{"formula": "Nb2AgTe4", "sg": "Pm, No. 6", "xc": "r²SCAN+rVV10", "remark": "metallic, and in good metals electrons carry most of the heat", "Pugh's ductility index (B/G)": 2.34, "speed of longitudinal sound waves [km s⁻¹]": 3.46, "transverse wave speed cT [km s⁻¹]": 1.81, "average speed of sound [km s⁻¹]": 2.02, "Debye temperature [K]": 203, "minimum lattice contribution to the thermal conductivity [W/m·K]": 0.45}
{"formula": "Ti3Bi3LaO12", "sg": "Pc, No. 7", "xc": "r²SCAN", "Pugh's ductility index (B/G)": 1.51, "speed of longitudinal sound waves [km s⁻¹]": 4.79, "transverse wave speed cT [km s⁻¹]": 2.84, "average speed of sound [km s⁻¹]": 3.14, "Debye temperature [K]": 400, "minimum lattice contribution to the thermal conductivity [W/m·K]": 1.1}
{"formula": "Co2Ni3Cu", "sg": "P4/mmm", "xc": "r²SCAN", "remark": "metallic, and in good metals electrons carry most of the heat", "Pugh's ductility index (B/G)": 2.43, "speed of longitudinal sound waves [km s⁻¹]": 5.95, "transverse wave speed cT [km s⁻¹]": 3.07, "average speed of sound [km s⁻¹]": 3.44, "Debye temperature [K]": 464, "minimum lattice contribution to the thermal conductivity [W/m·K]": 1.4}
{"formula": "InRh2Ta2", "sg": "I4/mmm, No. 139", "xc": "r²SCAN", "remark": "metallic, and in good metals electrons carry most of the heat", "Pugh's ductility index (B/G)": 3.86, "speed of longitudinal sound waves [km s⁻¹]": 4.30, "transverse wave speed cT [km s⁻¹]": 1.89, "average speed of sound [km s⁻¹]": 2.13, "Debye temperature [K]": 247, "minimum lattice contribution to the thermal conductivity [W/m·K]": 0.68}
{"formula": "GaCo2SrN", "sg": "Cmcm, No. 63", "xc": "r²SCAN", "remark": "metallic, and in good metals electrons carry most of the heat", "Pugh's ductility index (B/G)": 1.69, "speed of longitudinal sound waves [km s⁻¹]": 5.18, "transverse wave speed cT [km s⁻¹]": 2.98, "average speed of sound [km s⁻¹]": 3.31, "Debye temperature [K]": 400, "minimum lattice contribution to the thermal conductivity [W/m·K]": 1.0}
{"formula": "Cs2AsH", "sg": "Cmcm, No. 63", "xc": "r²SCAN+rVV10", "Pugh's ductility index (B/G)": 2.95, "speed of longitudinal sound waves [km s⁻¹]": 2.14, "transverse wave speed cT [km s⁻¹]": 1.03, "average speed of sound [km s⁻¹]": 1.16, "Debye temperature [K]": 101, "minimum lattice contribution to the thermal conductivity [W/m·K]": 0.20}
{"formula": "IrNb2Si2", "sg": "C2/m, No. 12", "xc": "r²SCAN", "remark": "metallic, and in good metals electrons carry most of the heat", "Pugh's ductility index (B/G)": 2.15, "speed of longitudinal sound waves [km s⁻¹]": 6.22, "transverse wave speed cT [km s⁻¹]": 3.33, "average speed of sound [km s⁻¹]": 3.72, "Debye temperature [K]": 447, "minimum lattice contribution to the thermal conductivity [W/m·K]": 1.2}
{"formula": "PdNi3Ti8", "sg": "P4/mmm, No. 123", "xc": "r²SCAN", "remark": "metallic, and in good metals electrons carry most of the heat", "Pugh's ductility index (B/G)": 2.49, "speed of longitudinal sound waves [km s⁻¹]": 6.12, "transverse wave speed cT [km s⁻¹]": 3.13, "average speed of sound [km s⁻¹]": 3.51, "Debye temperature [K]": 425, "minimum lattice contribution to the thermal conductivity [W/m·K]": 1.1}
{"formula": "Zn4PdY5", "sg": "P4/mmm, No. 123", "xc": "r²SCAN", "remark": "metallic, and in good metals electrons carry most of the heat", "Pugh's ductility index (B/G)": 1.91, "speed of longitudinal sound waves [km s⁻¹]": 4.45, "transverse wave speed cT [km s⁻¹]": 2.47, "average speed of sound [km s⁻¹]": 2.75, "Debye temperature [K]": 291, "minimum lattice contribution to the thermal conductivity [W/m·K]": 0.66}
{"formula": "TiPbO3", "sg": "C2/m, No. 12", "xc": "r²SCAN+rVV10", "Pugh's ductility index (B/G)": 2.34, "speed of longitudinal sound waves [km s⁻¹]": 4.36, "transverse wave speed cT [km s⁻¹]": 2.27, "average speed of sound [km s⁻¹]": 2.54, "Debye temperature [K]": 317, "minimum lattice contribution to the thermal conductivity [W/m·K]": 0.87, "lab value": "TiPbO3 (P4mm): Debye temperature 337 K (polycrystal, calorimetric, specific heat)"}
{"formula": "Ti8Nb2CrSb5", "sg": "I422", "xc": "r²SCAN", "remark": "metallic, and in good metals electrons carry most of the heat", "Pugh's ductility index (B/G)": 1.95, "speed of longitudinal sound waves [km s⁻¹]": 5.47, "transverse wave speed cT [km s⁻¹]": 3.02, "average speed of sound [km s⁻¹]": 3.36, "Debye temperature [K]": 380, "minimum lattice contribution to the thermal conductivity [W/m·K]": 0.92}
{"formula": "GaAuZr4", "sg": "P4/mcc, No. 124", "xc": "r²SCAN", "remark": "metallic, and in good metals electrons carry most of the heat", "Pugh's ductility index (B/G)": 3.42, "speed of longitudinal sound waves [km s⁻¹]": 4.43, "transverse wave speed cT [km s⁻¹]": 2.03, "average speed of sound [km s⁻¹]": 2.29, "Debye temperature [K]": 248, "minimum lattice contribution to the thermal conductivity [W/m·K]": 0.63}